Calculated properties

rhombohedral B₅PAs₃Sb (#160) by r²SCAN+D3(BJ) => directionally averaged hole effective mass (harmonic mean) 0.278 m₀
trigonal Cs₂YScS₄ (#164) by HSE06 hybrid DFT => theoretical direct gap Eg,dir 3.628 eV, G_VRH 27.75 GPa, Young's modulus (Voigt–Reuss–Hill average) 69.39 GPa, C11 84.39 GPa, C12 28.43 GPa, C13 24.11 GPa
orthorhombic Co₂Ni₂SnGe (#26) by PBEsol+DMFT => maximum PM-phase persistent d-shell moment 0.394 Bohr magnetons, maximum equal-time d-shell moment 1.444 Bohr magnetons, mass enhancement factor 1.633
monoclinic Na₂SrCaMg₂Si₂N₆ (#5) by MACE-MPA-0+D3(BJ) (machine-learned potential) => volume per atom 12.6 A^3/atom
rhombohedral CdGeO₃ (#167), at 20 GPa by DFT (PBEsol) => me* 0.22 m₀
cubic TiMn₄In (#216) by MS-B86bl (remark: doubtful) => density of states N(E) averaged over approximately EF ± 0.2 eV 0.683 states/eV per atom, spin polarisation in the vicinity of the Fermi level -9.96 %, highest spin magnetic moment among all atomic sites 3.562 Bohr magnetons
monoclinic Tl₂Al₂Se₃Te (#6) by HSE06+D3(BJ) (remark: doubtful: it includes the strain energy of another functional's geometry) => enthalpy of formation -0.49 eV/atom
Zr5Ni4Al (P4/m) by DFT (PBEsol) => density of states N(E) averaged over approximately EF ± 0.2 eV 0.705 states/eV per atom
1T-NbTe2 (P-3m1) by OFR2 => density of states N(E) averaged over approximately EF ± 0.2 eV 0.667 states/eV per atom, ⟨vF⟩ 4.291 10⁵ m/s
perovskite-type Mn4C (Pm-3m), +3.6% uniaxial strain along [001] by DFT (PBEsol) (remark: doubtful) => magnetic moment per atom 0.00 μ_B/atom
HgGeSe (Pmn21), +3.6% biaxial strain in the (001) plane by r2SCAN meta-GGA (remark: doubtful: it relaxed to a cell whose proportions differ from the given one's by over 8%) => volume per atom 29.3 A^3/atom
monoclinic K₂N₂F (#12) by r2SCAN meta-GGA => theoretical electronic band gap 0.00 eV
trigonal VSn₄Te₁₀ (#164) by BEEF-vdW (remark: doubtful: it includes the strain energy of another functional's geometry) => enthalpy of formation -0.10 eV/atom
HfTa2VO8 (C222) by DFT (PBEsol) => volume per atom 12.8 A^3/atom
RbLiCuSe2 (I-4m2) by PBEsol+DMFT => maximum PM-phase persistent d-shell moment 0.032 Bohr magnetons, maximum equal-time d-shell moment 0.423 Bohr magnetons, mass enhancement factor 1.013
cubic AuCu (#221), (001) plane strained biaxially by +1.2% by CHGNet 0.3.0 (machine-learned potential) => volume per atom 14.9 A^3/atom [measured: unstrained AuCu (P4/mmm): volume 14.39 Å³/atom (diffraction)]